Calculated properties

Task: estimate the r2SCAN+rVV10 result for triclinic NbI2Cl3 (space group P-1).
Answer: magnetic moment 0.00 μB/atom

Task: estimate the HSE06 result for tetragonal Y2ZrMoO8 (space group P4/nbm).
Answer: magnetic moment 0.00 μB/atom

Q: What does r2SCAN give for tetragonal MgPt2Zn (space group I4/mmm)?
A: The magnetic moment is 0.00 μB/atom.

Q: What does r2SCAN+rVV10 give for orthorhombic LiBaUN3 (space group Cmcm)?
A: The magnetic moment is 0.00 μB/atom.

Q: What does r2SCAN give for orthorhombic SrTeS3 (space group P212121)?
A: The magnetic moment is 0.00 μB/atom.

Task: estimate the r2SCAN result for orthorhombic LiB2C2 (space group Pmm2).
Answer: magnetic moment 0.00 μB/atom

Q: What does r2SCAN+rVV10 give for In2SiS4 (space group P2)?
A: The magnetic moment is 0.00 μB/atom.

Task: estimate the r2SCAN+rVV10 result for hexagonal SrMg2N2 (space group P63/mmc).
Answer: magnetic moment 0.00 μB/atom

Q: What does r2SCAN+rVV10 give for tetragonal BaCuH (space group P4/nmm)?
A: The magnetic moment is 0.00 μB/atom.

Q: What does r2SCAN give for orthorhombic TiRuH3 (space group Cmcm)?
A: The magnetic moment is 0.00 μB/atom.

Q: What does r2SCAN give for tetragonal Re3BeAlSi4 (space group I4mm)?
A: The magnetic moment is 0.00 μB/atom.

Q: What does r2SCAN give for tetragonal ZnO (space group P42/mnm)?
A: The magnetic moment is 0.00 μB/atom.
Experimentally, ZnO (P63mc) has a saturation moment per atom of 0.0045 μB (298 K, defect-induced magnetism, 480 nm thick film, maximum versus thickness; bulk is diamagnetic, SQUID magnetometry).

Task: estimate the r2SCAN result for orthorhombic TiMo3B4 (space group Amm2).
Answer: magnetic moment 0.00 μB/atom

Task: estimate the PBEsol result for tetragonal HoAgSb2 (space group P4/nmm) (remark: 4f moments left out).
Answer: magnetic moment 0.00 μB/atom
Experimentally, it has a saturation moment per atom of 2.175 μB (in a saturating field, in the basal plane, 2 K, magnetisation).

Q: What does r2SCAN give for cubic Au3TlSi (space group Pm-3m)?
A: The magnetic moment is 0.00 μB/atom.

Q: What does r2SCAN give for Ba2PdO4 (space group I4/mmm) (remark: the magnetic order is undecided)?
A: The magnetic moment is 0.02 μB/atom.

Task: estimate the r2SCAN+rVV10 result for monoclinic LiVMo3O12 (space group Pm).
Answer: magnetic moment 0.00 μB/atom

Q: What does HSE06 give for trigonal Mg2ZnO3 (space group P-3m1)?
A: The magnetic moment is 0.00 μB/atom.

Task: estimate the r2SCAN result for tetragonal Ni5Be2H2 (space group P4/mmm) (remark: the magnetic order is undecided).
Answer: magnetic moment 0.03 μB/atom

Task: estimate the r2SCAN+rVV10 result for rhombohedral RbTlSb2Te4 (space group R-3m).
Answer: magnetic moment 0.00 μB/atom

Task: estimate the r2SCAN result for tetragonal BaNiSi3 (space group I4mm).
Answer: magnetic moment 0.00 μB/atom

Task: estimate the r2SCAN+rVV10 result for tetragonal Cu2ZnGeSe4 (space group I-4).
Answer: magnetic moment 0.00 μB/atom

Task: estimate the r2SCAN result for orthorhombic KTeF5 (space group Pbcm).
Answer: magnetic moment 0.00 μB/atom

Q: What does r2SCAN give for tetragonal Sr4Al6WO16 (space group I-4)?
A: The magnetic moment is 0.00 μB/atom.